InSbSe3, Hg substituting for In in a sheet, 1 in 4; r2SCAN; unit-cell parameter a: 3.938 Å; lattice parameter b: 6.925 Å; thickness between the outermost atoms: 6.952 Å; mean dopant–neighbour distance over the 6 closest atoms: 2.931 Å; change in the in-plane area per atom: -0.238 %
CeSbTe in P4/nmm, no. 129; PBEsol; unit-cell parameter a: 4.318 Å; unit cell dimension c: 9.051 Å; crystallographic density D<sub>x</sub>: 7.666 g cm⁻³; mean nearest-neighbor separation: 3.129 Å; smallest interatomic separation: 3.053 Å; vs expt.: a = 4.37 Å (diffraction)
ZnMn<sub>2</sub>O<sub>6</sub> in P-31m, no. 162; r2SCAN; unit-cell parameter a: 4.832 Å; unit cell dimension c: 4.286 Å
ordered GaSe<sub>0.5</sub>S<sub>0.5</sub> in P-6m2, no. 187, point defect Ge<sub>Ga</sub> (site 2 of 4), 1 out of 24; r2SCAN+D3(BJ); unit-cell parameter a: 3.679 Å; unit cell dimension c: 31.60 Å; mean dopant–neighbour distance over the 4 closest atoms: 2.461 Å; volume change per atom: 0.418 %
TlFe<sub>2</sub>Se<sub>2</sub> in I4/mmm, no. 139, point defect Cu<sub>Fe</sub>, 1 out of 10; r2SCAN (remark: doubtful: the cells may differ in a second way, such as a distortion that only some of them made, so their differences needn't come from the stated change); unit-cell parameter a: 3.852 Å; unit cell dimension c: 14.73 Å; mean dopant–neighbour distance over the 8 closest atoms: 2.676 Å; volume change per atom: 0.851 %
InZnAg<sub>5</sub> in P4/mmm, no. 123, point defect Si<sub>In</sub>, 1 out of 4; r2SCAN; unit-cell parameter a: 4.315 Å; unit cell dimension c: 6.834 Å; mean dopant–neighbour distance over the 12 closest atoms: 2.887 Å; volume change per atom: -1.331 %
AlBiO<sub>3</sub> in P4mm, no. 99, point defect Cd<sub>Al</sub>, 1 out of 8; r2SCAN; unit-cell parameter a: 3.645 Å; unit cell dimension c: 4.635 Å; mean dopant–neighbour distance over the 5 closest atoms: 2.183 Å; volume change per atom: 4.264 %
NiTi<sub>2</sub> in I4/mcm, no. 140; r2SCAN; unit-cell parameter a: 5.998 Å; unit cell dimension c: 4.902 Å; crystallographic density D<sub>x</sub>: 5.817 g cm⁻³; mean nearest-neighbor separation: 2.526 Å; smallest interatomic separation: 2.451 Å
Al<sub>2</sub>Zn<sub>3</sub>Ag<sub>3</sub> in C2/m, no. 12; r2SCAN; unit-cell parameter a: 12.16 Å; lattice parameter b: 4.554 Å; unit cell dimension c: 5.021 Å; crystallographic density D<sub>x</sub>: 7.458 g cm⁻³; mean nearest-neighbor separation: 2.651 Å; lattice angle β of the conventional cell: 113.3 °
CaLaAg4Si4 in P4/mmm; r2SCAN; unit-cell parameter a: 4.277 Å; unit cell dimension c: 10.61 Å
Mo<sub>13</sub>Ta<sub>3</sub> in Amm2, no. 38; r2SCAN; unit-cell parameter a: 8.974 Å; lattice parameter b: 6.364 Å; unit cell dimension c: 8.973 Å
In<sub>4</sub>MnMgS<sub>8</sub> in R3m, no. 160, point defect Sn<sub>In</sub> (4-fold site), 1 out of 8; PBEsol (remark: not the ground state); unit-cell parameter a: 7.680 Å; unit cell dimension c: 18.08 Å; mean dopant–neighbour distance over the 4 closest atoms: 2.606 Å; volume change per atom: 0.257 %
Ga<sub>2</sub>AgSe<sub>4</sub> in I-4, no. 82, point defect Cd<sub>Ga</sub> (site 2 of 2), 1 out of 10; PBEsol; unit-cell parameter a: 5.566 Å; unit cell dimension c: 10.88 Å; mean dopant–neighbour distance over the 4 closest atoms: 2.634 Å; volume change per atom: 0.239 %
CsCl-type AlSc; r2SCAN; unit-cell parameter a: 3.372 Å; crystallographic density D<sub>x</sub>: 3.115 g cm⁻³; mean nearest-neighbor separation: 2.920 Å; mean Sc–neighbor distance (8 nearest neighbors): 2.920 Å; vs expt.: a = 3.45 Å (CsCl type, 298 K)
Ga<sub>3</sub>Co<sub>4</sub>Cr in P4/mmm, no. 123, point defect Sn<sub>Ga</sub> (14-fold site), 16.7% Sn substitution; PBEsol; unit-cell parameter a: 2.870 Å; unit cell dimension c: 11.47 Å; mean dopant–neighbour distance over the 14 closest atoms: 2.707 Å; volume change per atom: 3.709 %
PdPt23Te12 in Cm; r2SCAN; unit-cell parameter a: 14.45 Å; lattice parameter b: 11.49 Å; unit cell dimension c: 10.57 Å
AlTa<sub>4</sub>C<sub>3</sub> MAX phase, point defect Cu<sub>Al</sub>, 16.7% Cu substitution; r2SCAN; unit-cell parameter a: 3.121 Å; unit cell dimension c: 24.14 Å; mean dopant–neighbour distance over the 12 closest atoms: 2.982 Å; volume change per atom: -0.385 %
MgGaInO<sub>4</sub> in R3m, no. 160; r2SCAN; unit-cell parameter a: 3.343 Å; unit cell dimension c: 25.28 Å
Ti<sub>7</sub>CN<sub>6</sub> in C2/m, no. 12; r2SCAN; unit-cell parameter a: 9.957 Å; lattice parameter b: 3.001 Å; unit cell dimension c: 9.008 Å
LaCoIn5 in P4/mmm, Pd substituting for Co, 1 in 4; r2SCAN; unit-cell parameter a: 4.665 Å; unit cell dimension c: 7.644 Å; mean dopant–neighbour distance over the 8 closest atoms: 2.808 Å; volume change per atom: 1.441 %
TiCu2Al in Fm-3m, W substituting for Cu, 1 in 16; r2SCAN; unit-cell parameter a: 6.009 Å; mean dopant–neighbour distance over the 8 closest atoms: 2.636 Å; volume change per atom: 1.458 %
Ba2IrO4 in I4/mmm; r2SCAN; unit-cell parameter a: 4.010 Å; unit cell dimension c: 13.35 Å; vs expt.: a = 4.03, c = 13.333 Å (K2NiF4-type layered perovskite, tetragonal)
BiIn<sub>3</sub>Te<sub>4</sub> in Pmmn, no. 59; PBEsol; unit-cell parameter a: 6.252 Å; lattice parameter b: 12.49 Å; unit cell dimension c: 6.252 Å
Al<sub>4</sub>IrCaSi<sub>2</sub> in P4/mmm, no. 123, point defect In<sub>Si</sub>, 1 out of 8; r2SCAN; unit-cell parameter a: 4.154 Å; unit cell dimension c: 8.473 Å; mean dopant–neighbour distance over the 5 closest atoms: 2.676 Å; volume change per atom: 1.807 %